Computed values

orthorhombic In1 Ni1 O4 Sr1 [Pnma] was studied in PBE+U, where its V/N equals 16 Å^3/atom. cubic Au8 Ca3 [Im-3m] (at 1.5 GPa) was studied in r2SCAN, where its V/N equals 22 Å^3/atom. trigonal Bi1 I1 P1 Sb1 [P3m1] was studied in PBE+D3(BJ), where its V/N equals 29 Å^3/atom. trigonal ordered Si0.5Ge0.25Sn0.25 [P3m1] (+1.5% uniaxial strain along [11-20]) was studied in r2SCAN, where its V/N equals 24 Å^3/atom. Within PET-OMat-S (machine-learned potential), Hf3SiNb2N6 [P-3m1] (+0.5% uniaxial strain along [11-20]) is found to have a V/N of 11 Å^3/atom. Within r2SCAN, hexagonal Mg1 P4 Rh6 [P-6m2] (+1% biaxial strain in the (0001) plane) is found to have a V/N of 14 Å^3/atom. When unstrained Mg1 P4 Rh6 (P-6m2) is measured, the volume is 13.69 Å³/atom (diffraction). Within SevenNet-0 (machine-learned potential), rhombohedral Cd1 Mn3 Te4 [R3m] (+0.8% biaxial strain in the (0001) plane) is found to have a V/N of 33 Å^3/atom. Within PET-OMat-S (machine-learned potential), Ru9Rh [P-6m2] (+1.2% biaxial strain in the (0001) plane) is found to have a V/N of 14 Å^3/atom. hcp lanthanum was studied in r2SCAN, where its V/N equals 38 Å^3/atom. In experiments on La (Fm-3m), the volume is 37.03 Å³/atom (diffraction). Within PBE, hexagonal P6 Ta5 [P63/mcm] (+1% uniaxial strain along [11-20]) is found to have a V/N of 17 Å^3/atom. Within PBEsol, Hf2Au [I4/mmm] is found to have a V/N of 20 Å^3/atom. Experimentally, it has a volume of 20.19 Å³/atom (diffraction). Within PET-OMat-S (machine-learned potential), monoclinic Ba3 Cd2 Sb4 [C2/m] (+1% uniaxial strain along [010]) is found to have a V/N of 36 Å^3/atom. Measurements on unstrained Ba3 Cd2 Sb4 (C2/m) find a volume of 34.31 Å³/atom (120 K, diffraction). Within PBEsol, cubic ZrSi (zirconium monosilicide) [F-43m] (at 12 GPa) is found to have a V/N of 23 Å^3/atom. When ZrSi (Cmcm) at ambient pressure is measured, the volume is 17.49 Å³/atom (diffraction). Within PBE, orthorhombic ordered SnS0.8Se0.2 [Immm] (+2% biaxial strain in the (001) plane) is found to have a V/N of 26 Å^3/atom. Within MACE-MPA-0 (machine-learned potential), trigonal ordered Hg0.5Cd0.5S0.5Se0.5 [P3m1] is found to have a V/N of 29 Å^3/atom. monoclinic ordered Zr0.5Ti0.5V2Si6 [P2] was studied in vdW-DF-cx, where its V/N equals 14 Å^3/atom.